## D019 ZrNi3 [No. 194]
DFT-PBE results
DOS near E_F (about ±0.2 eV): 0.264 states/eV per atom

## Hf2Ir [No. 140]
r2SCAN+rVV10 results
DOS near E_F (about ±0.4 eV): 0.840 states/eV per atom

## alpha-hexaboron monoxide
LAK results
average volume per atom: 7.4 Å³/atom
experiment: volume 7.37 Å³/atom (diffraction)

## RuIrPtCu [P3m1]
DFT-PBEsol results
DOS near E_F (about ±0.2 eV): 0.995 states/eV per atom
average electron speed at the Fermi level: 4.137 10⁵ m/s
Voigt–Reuss–Hill shear modulus: 110.2 GPa
Hill Young's modulus E_H: 292.0 GPa
c11: 508.6 GPa
c12: 187.4 GPa